Computed values

crystal & symmetry & case & experimental value & method & remark & result \\
\hline
Ba2In2O5 & C2/m & - & Ba2In2O5 (Ima2): volume 16.97 Å³/atom (diffraction) & GGA-PBEsol & - & volume 16.9 Å³/atom \\
Fe3Ge & Pm-3m & (111) surface, 8.3 Å film & - & WC & - & density of states within about 0.2 eV of the Fermi level 0.698 states/eV per atom; spin polarisation near the Fermi level -46.08 %; largest spin moment on one atom 2.290 μB \\
Cu3Ag2 & - & (101)-oriented film, approx. thickness 8 Å, In instead of the outermost Ag & - & HSE & - & theoretical band gap 0.00 eV \\
monoclinic SnMg3SrN4 & Cm, #8 & - & - & r²SCAN & - & shortest distance between two atoms 2.022 Å \\
orthorhombic magnesia & Ibam, #72 & P(O) (site 2 of 3), 1 out of 24 & undoped MgO (cubic, Fm-3m): band gap 7.5 eV & CAM-B3LYP & doubtful & theoretical widest gap near the Fermi level 4.787 eV \\
monoclinic Ag4Pt7 & C2/m, #12 & - & - & EAM (force field) & - & volume 15.3 Å³/atom \\
monoclinic SnHgCu2Se3S & Cm, #8 & - & - & SOGGA & - & energy of mixing from Cu2HgSnSe4 and Cu2HgSnS4 in the I-42m structure 1.505 meV/atom \\
orthorhombic Hg2CdSSe2 & Cmc2_1, #36 & (100) slab, 19.2 Å slab & - & GGA-PBEsol & - & ionization energy 5.49 eV \\
rhombohedral Ti7C3N4 & R-3m, #166 & - & - & PET-OMAD-S (machine-learned potential) & - & bulk modulus 261 GPa \\
CaLa2Se4 & P2/m & neutral La vacancy (site 2 of 2), 28-atom cell, from the pure elements & - & r2SCAN+D4 & - & formation energy 9.41 eV \\
orthorhombic Al3ZnLi2Ni3Sc3 & Imm2, #44 & - & - & optB88-vdW & - & theoretical band gap 0.00 eV \\
NaAlP2S6 & Fdd2 & - & a = 8.04, b = 10.945, c = 20.88 Å (on the paper's own axes) & HSE & - & lattice constant a 8.327 Å; lattice constant b 11.04 Å; lattice constant c 20.83 Å \\